Simulation summary

1T-titanium diselenide, at 3 gigapascals
functional: GFN1-xTB (tight binding)
remark: doubtful: it relaxed to a cell whose proportions differ from the given one's by over 8%; without LO-TO splitting
highest phonon wavenumber at q = 0 (without LO–TO splitting): 266 cm-1

rock-salt AgBr [Fm-3m], +0.5% biaxial strain in the (111) plane
functional: PET-MAD-S 1.6+D3(BJ) (machine-learned potential)
remark: without LO-TO splitting
highest phonon wavenumber at q = 0 (without LO–TO splitting): 87 cm-1
expt.: unstrained AgBr (Fm-3m): highest zone-centre phonon = 85 cm⁻¹ (25 K, far-infrared reflection)

Fe2CoPd2 [I4mm]
functional: EAM (force field)
remark: without LO-TO splitting
highest phonon wavenumber at q = 0 (without LO–TO splitting): 279 cm-1

tetragonal Ge1 O2 Pt1 [P4mm]
functional: rev-vdW-DF2
remark: without LO-TO splitting
highest phonon wavenumber at q = 0 (without LO–TO splitting): 599 cm-1

ZrS2 (zirconium disulfide), two-dimensional crystal, lattice parameters set to TaS2 values
functional: SevenNet-l3i5 (machine-learned potential)
remark: without LO-TO splitting
highest phonon wavenumber at q = 0 (without LO–TO splitting): 380 cm-1

TlGaS2, sheet, -1% biaxial strain in its plane
functional: DFT (LDA)
remark: without LO-TO splitting
highest phonon wavenumber at q = 0 (without LO–TO splitting): 332 cm-1

ZnO (zinc oxide), +0.75% [11-20] uniaxial strain
functional: PBE+D3
remark: without LO-TO splitting
highest phonon wavenumber at q = 0 (without LO–TO splitting): 524 cm-1
expt.: ZnO (P63mc): highest zone-centre phonon = 552 cm⁻¹ (the silent B1 mode, at 10 K, by inelastic neutron scattering, on a single crystal)

trigonal Al1 As1 In2 Sb2 [P3m1]
functional: PET-MAD-S 1.6 (machine-learned potential)
remark: without LO-TO splitting
highest phonon wavenumber at q = 0 (without LO–TO splitting): 346 cm-1

monoclinic Co1 Ni2 Si4 Ti1 [Pm]
functional: PET-OMat-S (machine-learned potential)
remark: without LO-TO splitting
highest phonon wavenumber at q = 0 (without LO–TO splitting): 425 cm-1

orthorhombic As3 Cr4 Na4 P1 [Pmm2]
functional: PET-OMat-S (machine-learned potential)
remark: without LO-TO splitting
highest phonon wavenumber at q = 0 (without LO–TO splitting): 348 cm-1

tetragonal ordered Sb0.5As2.5Ga2 [I-4]
functional: PET-OMat-S+D3(BJ) (machine-learned potential)
remark: without LO-TO splitting
highest phonon wavenumber at q = 0 (without LO–TO splitting): 249 cm-1

cubic lanthanum aluminate [Pm-3m], biaxial ε∥ = +2.4%, (001) plane
functional: DFT-PBEsol
remark: without LO-TO splitting
highest phonon wavenumber at q = 0 (without LO–TO splitting): 734 cm-1

GaSe (gallium selenide), two-dimensional crystal, ε_biax = +2.25% in plane
functional: PET-OMat-S (machine-learned potential)
remark: without LO-TO splitting
highest phonon wavenumber at q = 0 (without LO–TO splitting): 282 cm-1

L12 Pd3Au, biaxial ε∥ = +2%, (110) plane
functional: DFT-PBEsol
remark: without LO-TO splitting
highest phonon wavenumber at q = 0 (without LO–TO splitting): 208 cm-1

rhombohedral B1 Ga1 P2 [R3m]
functional: DFT-PBE
remark: without LO-TO splitting
highest phonon wavenumber at q = 0 (without LO–TO splitting): 711 cm-1

TaS2 [P63/mmc], on the lattice of TaSe2
functional: PBE+D3(BJ)
remark: without LO-TO splitting
highest phonon wavenumber at q = 0 (without LO–TO splitting): 381 cm-1
expt.: unstrained TaS2 (2H, P63/mmc): highest zone-centre phonon = 400 cm⁻¹ (Raman spectroscopy)